DFT results

With r2SCAN+SOC, we obtain for the neutral S_Pd defect in PdGeS (Pca2_1) (24-atom supercell, referenced to the pure elements) (remark: doubtful: it includes the strain energy of another functional's geometry) a ΔEf of 1.29 eV.

With SOGGA, we obtain for the (110) surface plane of FeCoNi4 (Pmm2) (film thickness 4.0 Å) (remark: doubtful) a spin polarization near the Fermi level of -71.08 %.

Calculations on the (0001) surface plane of CrCo3 (P6_3/mmc) (film thickness 5.9 Å) with MEAM (force field) yield a surface energy per unit area of 1.87 J/m^2.

Calculations on the neutral Ta_Mn defect (site 3 of 5) in TaMn3 (P3m1) (36-atom simulation cell) with r2SCAN meta-GGA (remark: not the ground state; doubtful: the cells may be in different spin or electronic states, so their differences needn't come from the stated change) yield a density of states within about 0.4 eV of the Fermi energy of 0.829 states/eV per atom, a spin polarization near the Fermi level of 10.15 % and a net spin magnetic moment per cell of 37.23 μ_B.

Calculations on the neutral N_i defect in ScTiP (P4/nmm) (48-atom supercell, referenced to the pure elements) with r2SCAN meta-GGA yield a ΔEf of -1.94 eV.

Calculations on the (110) surface plane of VSnO4 (I4_1md) (film thickness 13.9 Å) with HSE06 hybrid DFT (remark: doubtful: it includes the strain energy of another functional's geometry) yield a surface energy per unit area of 1.14 J/m^2.

With DFT (PBEsol), we obtain for a neutral Si-on-Ge antisite (site 2 of 2) in SnSiGe2 (Pmc21) (32-atom cell) a calculated energy of the lowest unoccupied state relative to the highest occupied state of 0.000 eV.

With r2SCAN meta-GGA, we obtain for a (110) film of MnAu8Cu2 (about 8 Å thick (on the ordered crystal's own axes), with Pd for the outermost Au) (remark: doubtful) a spin polarization near the Fermi level of -7.07 %.

Calculations on Al5GaSe6 (Cm) with r2SCAN+D3(BJ) yield a calculated energy gap of 1.53 eV.

With HSE06+D3, we obtain for a 2D form of ZrSnS2Se2 (C2/m) (2 ML) an EA of 6.03 eV.

With SOGGA, we obtain for La substituting for Y (site 3 of 3) in MgY2Zn3 (P-3m1) (1 in 12) (remark: doubtful: it includes the strain energy of another functional's geometry) an energy of substitution of 0.27 eV.

Calculations on the neutral Va_W defect (next to 8 W) in TiTa2W5 (I4/mmm) (32-atom supercell, referenced to the pure elements) with r2SCAN+SOC (remark: doubtful: it includes the strain energy of another functional's geometry) yield a ΔEf of 5.12 eV.

Calculations on the (110) surface plane of Sr2CdPAs (Cmc2_1) (film thickness 12.6 Å) with MS0 yield an EA of 1.90 eV.

With PET-OMAD-S (machine-learned potential), we obtain for the (110) surface of SrAuAs (I41md) (6.2 Å film) a surface energy per unit area of 0.64 J/m^2.

With HSE06 hybrid DFT, we obtain for Hf substituting for W (5-fold site) in La2W2O9 (P-1) (1 in 4) (remark: doubtful: two programs disagree under PBEsol) an energy of substitution of 1.40 eV.

Calculations on Ga4Se3S (Pmc21) with DFT-LDA yield an effective mass of electrons of 0.14 m_0.

With r2SCAN meta-GGA, we obtain for the neutral Al_Pt defect in Ti2PtAl3 (P6_3/mmc) (36-atom supercell, referenced to the pure elements) (remark: doubtful) a ΔEf of 2.31 eV.

With DFT (PBEsol), we obtain for the (100) surface plane of Zr2PtNi2 (P4/mbm) (film thickness 6.9 Å) a density of states within about 0.2 eV of the Fermi energy of 0.775 states/eV per atom.

With HSE06 hybrid DFT, we obtain for the Ti_In defect in Cu2InAlS2Se2 (P1) (1/4 substitution) a calculated widest DOS gap near the Fermi level EF of 1.930 eV, a calculated energy of the lowest unoccupied state relative to the highest occupied state of 1.930 eV, a net spin magnetic moment per cell of 1 μ_B and a maximum local spin moment of 0.905 μ_B.

With HSE06 hybrid DFT, we obtain for the Bi_Ge defect (site 2 of 6) in Ge6Si5C (Pm) (1/12 substitution) a density of states within about 0.4 eV of the Fermi energy of 0.102 states/eV per atom.

Calculations on the (110) surface plane of MgAu2Sn (Fm-3m) (film thickness 4.8 Å) with r2SCAN meta-GGA yield a WF of 4.17 eV.

With r2SCAN+D4, we obtain for the Tl_Cd defect (site 4 of 4) in Cd4Zn4SSe7 (Pm) (1/8 substitution) (remark: doubtful) a calculated widest DOS gap near the Fermi level EF of 0.605 eV.

With MACE-MPA-0 (machine-learned potential), we obtain for TiAuAl (I4mm) a volume of 16.3 Å3/atom.

Calculations on a thin (001)-oriented layer of BaY3Ru (about 13 Å thick, orientation given in the ordered crystal's axes, with calcium in place of the outermost barium) with HSE06 hybrid DFT yield a density of states within about 0.2 eV of the Fermi energy of 0.565 states/eV per atom, a spin polarization near the Fermi level of 7.67 % and a maximum local spin moment of 0.145 μ_B.

With HISS, we obtain for the neutral Va_Se defect (next to 2 In and 1 Sn) in InSnSe3 (P-1) (30-atom simulation cell) (remark: doubtful: the average over energy may be far from the value at the Fermi level itself, and can even change the other way) a density of states within about 0.4 eV of the Fermi energy of 0.089 states/eV per atom.

Calculations on the neutral Va_C defect (3-fold site) in K3CuC4N4 (R3c) (48-atom supercell, referenced to the pure elements) with SevenNet-0 (machine-learned potential) yield a ΔEf of 3.58 eV.

Calculations on the Te_I defect (site 2 of 2) in K2NaYI6 (R3) (1/18 substitution) with HSE06 hybrid DFT yield a cell length a of 8.457 Å, a unit-cell parameter c of 21.57 Å, a mean dopant–neighbour distance over the 4 closest atoms of 3.392 Å and a ΔV_atom/V_atom of 0.335 %.

Calculations on the (100) surface plane of MgSnFeF6 (C2) (film thickness 5.3 Å) with HSE06 hybrid DFT yield a surface energy per unit area of 0.29 J/m^2.

Experimentally, NbS2 (2H, P63/mmc) has a band gap of 0 eV (a metal, no gap). Calculations on NbS2 (R-3m) with HSE06+D3(BJ) yield a calculated energy gap of 0.00 eV.

In experiments on undoped KTaO3 (Pm-3m), the band gap is 3.55 eV (295 K, spectroscopic ellipsometry). With GAM, we obtain for Li substituting for Ta in KTaO3 (Pm-3m) (1 in 8) a calculated widest DOS gap near the Fermi level EF of 1.905 eV and a calculated energy of the lowest unoccupied state relative to the highest occupied state of 0.000 eV.

Calculations on the neutral Va_Zr defect in ZrFeZn4 (F-43m) (24-atom supercell, referenced to the pure elements) with DFT (PBEsol) yield a ΔEf of 2.73 eV.

With DFT (PBEsol), we obtain for the (100) surface of Ta4Ga2C (Pbam) (10.8 Å film) a WF of 4.29 eV.